{"compound": "Ag1 Se6 Ti2 V1", "space_group": "P312", "method": "the learned potential PET-OMATPES, at its own relaxed structure and not DFT's", "volume in a learned potential, at its own relaxed structure [Å³ per atom]": 22.33, "formation energy in a learned potential, at its own relaxed structures [eV per atom]": -1.032, "energy above rivals in a learned potential, at its own relaxed structures [meV per atom]": 12}
{"compound": "Au1 In1 Li2", "space_group": "F-43m", "method": "DFT-PBE", "calculated band gap [eV]": 0.0}
{"compound": "Li7Si2O6(AsO4)", "space_group": "Cm", "method": "DFT-r2SCAN", "electronic permittivity by r2SCAN": 2.62}
{"compound": "Co1 In1 O3", "space_group": "R3c", "system": "without spin polarization", "method": "DFT-PBE", "density [g/cm³]": 6.99, "cohesive energy [eV/atom]": 4.51}
{"compound": "F7 Li1 Mn2 Ni1", "space_group": "P-1", "method": "r2SCAN+U", "calculated band gap [eV]": 3.6}
{"compound": "Al1 La1 Mg1", "space_group": "Imma", "method": "DFT-r2SCAN", "ratio of the density of states at the Fermi level to its mean on the fuller side": 0.61, "mean density of states on the fuller side [per eV per atom]": 0.78}
{"compound": "Fe1 O6 Sn1 Sr2", "space_group": "R-3", "method": "r2SCAN+U", "largest atomic moment [μB]": 3.59, "magnetisation [T]": 0.38, "size of the spin polarisation at Fermi level [%]": 100, "lead of parallel spins over the best other order [meV per magnetic atom]": 37}
{"compound": "Ge6 Mn6 Sc1", "space_group": "Immm", "method": "DFT-r2SCAN", "largest atomic moment [μB]": 2.42, "magnetisation [T]": 0.82, "size of the spin polarisation at Fermi level [%]": 14, "lead of parallel spins over the best other order [meV per magnetic atom]": 27, "observed": "Ge6 Mn6 Sc1 (P6/mmm): ordered moment 2.12 μB (for Mn, at 1.5 K, by neutron diffraction, on a powder)"}
{"compound": "MnNiSi", "space_group": "P63/mmc", "method": "r2SCAN+rVV10", "largest atomic moment [μB]": 3.39, "magnetisation [T]": 0.00, "size of the spin polarisation at Fermi level [%]": 0.0, "lead of parallel spins over the best other order [meV per magnetic atom]": -24, "observed": "MnNiSi (Pnma): net moment 0.873 μB/atom"}
{"compound": "Br1 Cr1 S1", "space_group": "Pmmn", "system": "start: HSE06", "method": "DFT (HSE06)", "band gap of the HSE06 run from which G0W0 starts [eV]": 1.84}
{"compound": "Rh2 Si2 Th1", "space_group": "I4/mmm", "method": "DFT-r2SCAN", "density [g/cm³]": 9.62, "cohesive energy [eV/atom]": 6.37, "states at Fermi level [per eV per atom]": 0.544}
{"compound": "NiAs-type CoSe", "space_group": "P63/mmc", "method": "DFT-r2SCAN", "volume [Å³/atom]": 16, "observed": "volume 15.12 Å³/atom (diffraction)"}
{"compound": "CaMnSi", "space_group": "P4/nmm", "method": "r2SCAN+rVV10", "density [g/cm³]": 3.32, "cohesive energy [eV/atom]": 4.03}
{"compound": "TlNiCl3", "space_group": "R-3m", "method": "r2SCAN+U+rVV10", "energy of formation [eV/atom]": -1.1}
{"compound": "Ba1 F6 Zr1", "space_group": "Cmme", "method": "DFT-PBEsol", "calculated band gap [eV]": 6.6}
{"compound": "K2 O7 S2", "space_group": "C2/c", "method": "r2SCAN+rVV10", "energy of formation [eV/atom]": -1.9, "observed": "formation enthalpy -475.4 kcal/mol"}
{"compound": "La2Ni2O5", "space_group": "P42/m", "method": "DFT-PBE", "calculated least direct gap [eV]": 0.69}
{"compound": "Mg2TaN3", "space_group": "Cmc21", "method": "DFT-HSE06", "calculated least direct gap [eV]": 4.39, "density [g/cm³]": 5.71, "energy above competing phases [meV/atom]": 54}
{"compound": "Sn5GeAs4", "space_group": "P3m1", "method": "DFT-r2SCAN", "volume [Å³/atom]": 30}
{"compound": "Li2 Mn1 O4 V1", "space_group": "Imma", "method": "r2SCAN+rVV10", "largest atomic moment [μB]": 3.26, "magnetisation [T]": 0.00}
{"compound": "Al1 Mo1 Ti2", "space_group": "Fm-3m", "method": "anisotropic Eliashberg theory in r2SCAN", "superconducting temperature by anisotropic Eliashberg theory in r2SCAN [K]": 0.5}
{"compound": "Cl3 Hg1 Tl1", "space_group": "Pm-3m", "method": "r2SCAN+rVV10", "net moment [μB/atom]": 0.0}
{"compound": "Ta1 W2", "space_group": "Cmcm", "method": "DFT-PBE", "density [g/cm³]": 18.16, "cohesive energy [eV/atom]": 8.41, "states at Fermi level [per eV per atom]": 0.41}
{"compound": "Pr1 Rh2 Si2", "space_group": "I4/mmm", "method": "DFT-PBE", "density [g/cm³]": 7.71, "energy above competing phases [meV/atom]": -77, "states at Fermi level [per eV per atom]": 0.55}
{"compound": "Br6 In1 Li1 Rb2", "space_group": "Fm-3m", "method": "HSE06 under pressure (with r2SCAN+rVV10's cells and pressures)", "HSE06 gap's slope with the logarithm of the volume [eV]": -0.99, "least direct HSE06 gap's slope with the logarithm of the volume [eV]": -0.99}
{"compound": "Mn1 Ti1 V1", "space_group": "Imma", "system": "double counting: fixed, kelvin: 600", "method": "PBEsol+DMFT at 600 K with a fixed double counting", "magnetic ions' share of the states at the poorer edge of the gap by DMFT, taken as 0 if there is no gap or a wide band sets it [%]": 0.0, "mean lasting moment of the Mn atoms by DMFT [μB]": 0.3}
{"compound": "Ba1 O6 Te2", "space_group": "Cmcm", "method": "DFT-r2SCAN", "volume [Å³/atom]": 15}
{"compound": "LiYS2", "space_group": "R-3m", "method": "r2SCAN+rVV10", "density [g/cm³]": 3.30, "energy above competing phases [meV/atom]": -51, "cohesive energy [eV/atom]": 5.17}
{"compound": "Ni3 S4 Se2", "space_group": "P21/c", "method": "DFT-r2SCAN", "volume [Å³/atom]": 18}
{"compound": "Co2 Mn1 Zn1", "space_group": "Fm-3m", "method": "DFT-r2SCAN", "volume [Å³/atom]": 12}
{"compound": "Cd1 K2 Sn1 Te4", "space_group": "I-42m", "method": "DFT-r2SCAN", "volume [Å³/atom]": 35}
{"compound": "Cd2 Cu2 Mg3 Zr5", "space_group": "F-43m", "system": "without spin polarization", "method": "DFT-r2SCAN", "volume [Å³/atom]": 21}